Sn₂TeSe₄S₂ (C2, no. 5) was studied in rVV10, where its bulk modulus equals 32 GPa. Within PET-OMAD-S (machine-learned potential), InGaAs2 (R3m) is found to have a mean lattice thermal conductivity at 300 K of 11.41 W/(m K), a lattice thermal conductivity across the c axis at 300 K of 12.61 W/(m K) and a mean lattice thermal conductivity at 300 K with a single isotope of each element of 11.47 W/(m K). In experiments on In0.5Ga0.5As (alloy, F-43m), the thermal conductivity is 0.05 W/(cm K), or 5 W/(m K) (polycrystal, lattice part, minimum of the alloy series). Within SOGGA, Zn₂AuPt₃ (P4/mmm, no. 123) is found to have a volume of 14.5 Å³/atom. Within PET-MAD-S 1.6 (machine-learned potential), barium disilicide (I4₁/amd, no. 141) is found to have a volume of 25.9 Å³/atom. Experiment gives BaSi2 (P-3m1) a volume of 25.20 Å³/atom (diffraction). AlB₃P₂Sb₂ (Cmm2, no. 35) was studied in hybrid DFT (HSE06), where its bulk modulus equals 108 GPa. Within DFT-LDA, YHfB4 (P6/mmm) is found to have an energy of formation of -0.89 eV/atom. CdSr₂PSb (Cmc2₁, no. 36) was studied in DFT (r2SCAN), where its mean electron mass equals 0.17 m_e. HgMg₃S₄ (P4̄3m, no. 215) (P = 3 GPa) was studied in PET-MAD-S 1.6 (machine-learned potential), where its mean lattice thermal conductivity at 300 K equals 4.788 W/(m K) and its mean lattice thermal conductivity at 300 K with a single isotope of each element equals 4.880 W/(m K). Within hybrid DFT (HSE06), Ca8N2Bi2TeSe (Amm2) is found to have a computed band gap of 1.44 eV. Within DFT (r2SCAN), RbAgGaF5 (Pmmm) is found to have a mean electron mass of 0.61 m_e. Within optPBE-vdW, NiWTi₂ (Immm, no. 71) is found to have a density of states within about 0.4 eV of the Fermi level of 0.706 states/eV per atom. Within DFT (PBEsol), Sn₂PbCd₃S₆ (Pm, no. 6) (remark: doubtful: the cell and its end members may not have kept one structure) is found to have an energy of mixing from Pb2SnS3 and Cd2SnS3 in the Pmmn structure of 12.34 meV/atom. Within RS-DDH, copper aluminium diselenide (P4₂/m, no. 84) is found to have a computed band gap of 3.98 eV. As measured, CuAlSe2 (I-42d) has a band gap of 2.7 eV. Within SevenNet-0 (machine-learned potential), TiW2Sb (P42/mmc) is found to have an elastic constant C44 of 32.37 GPa, a Poisson's ratio (Hill average) of 0.382, a longitudinal speed of sound in a polycrystal of 4.740 km/s, a transverse speed of sound in a polycrystal of 2.075 km/s and an elastic Debye temperature of 270.7 K. Al₄P₃Sb (Amm2, no. 38) was studied in PBEsol on HSE06 bands+SOC, where its electron mobility at 300 K (mean over directions) equals 607.8 cm²/(V s), its electron mobility at 300 K (along the stress) equals 481.7 cm²/(V s), its electron mobility at 300 K (across the stress, on average) equals 670.8 cm²/(V s), its hole mobility at 300 K (mean over directions) equals 308.0 cm²/(V s), its hole mobility at 300 K (along the stress) equals 653.9 cm²/(V s) and its hole mobility at 300 K (across the stress, on average) equals 135.0 cm²/(V s). Within hybrid DFT (HSE06), stannite-type ZnCu₂SiTe₄ (-2.4% (100) biaxial strain) is found to have a volume of 26.2 Å³/atom. Within r2SCAN+SOC, AuPdSrGe₂ (F222, no. 22) is found to have a density of states within about 0.4 eV of the Fermi level of 0.425 states/eV per atom. Within DFT (PBEsol), BiYNa₂Te₄ (P2/m, no. 10) (-1% (100) biaxial strain) is found to have a static permittivity of 22.9. TiNbRu3Ga (Amm2) (+3% uniaxial strain along [001]) was studied in DFT (r2SCAN), where its density of states within about 0.2 eV of the Fermi level equals 0.171 states/eV per atom, its energy relative to the unstrained cell equals 10.79 meV/atom and its uniaxial stress, positive in tension equals 7.908 GPa. Within DFT (PBEsol), MnTlF₆ (R3̄, no. 148) is found to have a density of states within about 0.2 eV of the Fermi level of 0.402 states/eV per atom, a spin polarisation near the Fermi level of 9.72 %, a shear modulus (Hill average) of 11.04 GPa, a Young's modulus (Hill average) of 17.92 GPa, an elastic constant C11 of 18.19 GPa and an elastic constant C12 of -14.27 GPa. K2CaSn2S4 (C2/m) (+3.6% biaxial strain in the (100) plane, other dimensions held) was studied in WC, where its computed band gap equals 0.96 eV. GaCr (Cmcm, no. 63) was studied in HSE12s (remark: doubtful: it relaxed to a cell whose proportions differ from the given one's by over 8%), where its computed band gap equals 0.00 eV. Within PET-OMat-S (machine-learned potential), Zn₄MgS₃Te₂ (Imm2, no. 44) (-1% strain applied along the [100] axis) is found to have a volume of 24.3 Å³/atom. MgSiF6 (Fm-3m) was studied in DFT (PBEsol) (remark: without LO-TO splitting), where its top optical phonon equals 734 cm-1. Within SevenNet-l3i5 (machine-learned potential), L21 AlFeCo₂ (-2.4% strain applied along the [001] axis) is found to have a lowest optical phonon at the zone centre (negative if imaginary) of 188.9 cm⁻¹. Within DFT (PBEsol), Sn₂Pb₃SeTe₄ (R3m, no. 160) is found to have a lowest optical phonon at the zone centre (negative if imaginary) of 33.71 cm⁻¹, a mean lattice thermal conductivity at 300 K of 1.434 W/(m K), a lattice thermal conductivity across the c axis at 300 K of 1.411 W/(m K), a lattice thermal conductivity along the c axis at 300 K of 1.480 W/(m K) and a mean lattice thermal conductivity at 300 K with a single isotope of each element of 1.438 W/(m K). In the lab, Pb0.6Sn0.4Te0.8Se0.2 (alloy, Fm-3m) shows a thermal conductivity of 0.47 W/(m K) (295 K, less the electrons' part). Within DFT (PBEsol), AgPtMg₂ (Pmmm, no. 47) (remark: without LO-TO splitting) is found to have a top optical phonon of 307 cm-1. Within DFT (PBEsol), high-temperature hexagonal barium monoaluminate is found to have a volume of 14.8 Å³/atom. In the lab, it shows a volume of 14.88 Å³/atom (diffraction). InGa2AlAs4 (Pmm2) (+2.4% biaxial strain in the (100) plane, other dimensions held) was studied in hybrid DFT (HSE06), where its lowest optical phonon at the zone centre (negative if imaginary) equals 59.53 cm⁻¹. Sr3Ca3PbS8 (R-3m) was studied in SevenNet-0 (machine-learned potential), where its bulk modulus equals 42 GPa. Within hybrid DFT (HSE06), calcium nickel nitride (P4₂/mmc, no. 131) (remark: without LO-TO splitting) is found to have a top optical phonon of 854 cm-1. CaGe2O5 (P-1) (+1% biaxial strain in the (100) plane) was studied in DFT (r2SCAN), where its energy relative to the unstrained cell equals 2.143 meV/atom and its mean in-plane stress, positive in tension equals 2.987 GPa.